Calculated properties

6R-PbI2 in R-3m, sheet, 4 layers / HSE06 / computed minimum vertical band gap: 3.018 eV; vs observed: PbI2 (P63mc): optical gap = 2.58 eV (nanostructure, 3 layers, 3 nm, 4 K, exciton photoluminescence peak wavelength)
rhombohedral LiMg<sub>2</sub> in R32, (10-10) surface plane, 4.7 Å slab / LDA (remark: doubtful) / density of electronic states g(E) within roughly 0.2 eV on either side of the Fermi level: 0.387 states/eV per atom
monoclinic AlGaLi<sub>2</sub>O<sub>4</sub> in C2/m, (010) surface plane, 7.2 Å slab / PBE / ionization potential: 5.8 eV
tetragonal AuSi<sub>3</sub>Sr in I4mm, (100) surface plane, 6.6 Å slab / r²SCAN / density of electronic states g(E) within roughly 0.2 eV on either side of the Fermi level: 0.451 states/eV per atom
CuInSSe in R3m / PET-OMAD-S (machine-learned potential) (remark: without LO-TO splitting) / highest Γ-point phonon frequency: 328 cm-1
tetragonal CNTaTi in P4/mmm, point defect Hf<sub>Ti</sub>, 1 out of 8 / PBE (remark: doubtful) / substitutional energy: 0.1 eV
Zn2SSe in P3m1, (11-20) surface, 5.8 Å film / PBEsol / mean distance to the closest neighbouring atom: 2.301 Å / slab thickness between the outermost nuclei: 4.304 Å / shortest interatomic distance d<sub>min</sub>: 2.241 Å
In2GaP2Bi in P3m1, Sn substituting for Bi, 1 in 4 / LAK / density of electronic states g(E) within roughly 0.4 eV on either side of the Fermi level: 0.089 states/eV per atom
L11 NiCu in R-3m, (11-20) surface, 7.4 Å film / PBEsol / mean distance to the closest neighbouring atom: 2.395 Å / slab thickness between the outermost nuclei: 6.138 Å / shortest interatomic distance d<sub>min</sub>: 2.337 Å
rhombohedral Ga<sub>3</sub>InMg<sub>2</sub>O<sub>8</sub> in R-3m / PBE / enthalpy of mixing ΔH<sub>mix</sub> from the Fd-3m end members MgGa<sub>2</sub>O<sub>4</sub> and MgIn<sub>2</sub>O<sub>4</sub>: 22.23 meV per atom
monoclinic B<sub>2</sub>Ba<sub>2</sub>CaO<sub>6</sub> in C2/m, (100) surface plane, 4.2 Å slab / AM05 (remark: doubtful: it includes the strain energy of another functional's geometry) / specific surface energy: 1.0 J/m2
akimotoite (magnesium metasilicate) in R-3, (11-20) surface plane, 9.4 Å slab / LDA / ionization potential: 7.0 eV
cubic AlCu<sub>2</sub>Ni in F-43m, (110) surface plane, 10.1 Å slab / PBEsol / specific surface energy: 1.8 J/m2
Cd4TeSe3 in P-43m / vdW-DF2 / computed largest E<sub>g</sub> near the Fermi energy: 0.423 eV / computed electronic gap between occupied and empty levels: 0.423 eV
fcc cobalt, (111) surface plane, 8.0 Å slab / revPBE / computed band gap: 0.0 eV; vs observed: bulk Co (A1, Fm-3m): band gap = 0 eV (metallic, no gap)
NaFeO2 in R-3m, (11-20) surface, 7.1 Å film / WC / WF: 3.0 eV
rhombohedral Al<sub>2</sub>NP in R3m, (11-20) surface plane, 5.2 Å slab / rSCAN (remark: doubtful: it includes the strain energy of another functional's geometry) / specific surface energy: 0.9 J/m2
orthorhombic S<sub>3</sub>SeW<sub>2</sub> in Pmm2, point defect Cr<sub>W</sub> (site 3 of 4), 1 out of 8 / r²SCAN (remark: doubtful: it includes the strain energy of another functional's geometry) / substitutional energy: 1.1 eV
MgO<sub>4</sub>Zn<sub>3</sub>, slab model of the (010) surface, t<sub>film</sub> ≈ 8 Å, surface ∥ parent {110}_tet / PBE / electron affinity: 5.8 eV
AuCuSn2, (010) film, about 11 Å thick ({0001} on the underlying hexagonal axes), with In for the outermost Sn / PBE / WF: 4.1 eV
hexagonal CuTi in P-6m2, (11-20) surface plane, 4.0 Å slab / PBEsol / WF: 3.7 eV
monoclinic Al<sub>2</sub>GaN<sub>3</sub> in Cm / HSE06@PBE / computed largest E<sub>g</sub> near the Fermi energy: 4.458 eV / computed electronic gap between occupied and empty levels: 4.458 eV; vs observed: Al2GaN3 (alloy, P63mc): band gap = 4.87 eV (film, optical transmittance and reflectance)
YHfNi4 in F-43m / PBEsol / density of electronic states g(E) within roughly 0.4 eV on either side of the Fermi level: 0.710 states/eV per atom / enthalpy of mixing ΔH<sub>mix</sub> from the Fd-3m end members HfNi<sub>2</sub> and YNi<sub>2</sub>: 47.28 meV per atom
monoclinic NbTe2 in C2/m, (010) surface, 5.4 Å film / PBE / specific surface energy: 0.5 J/m2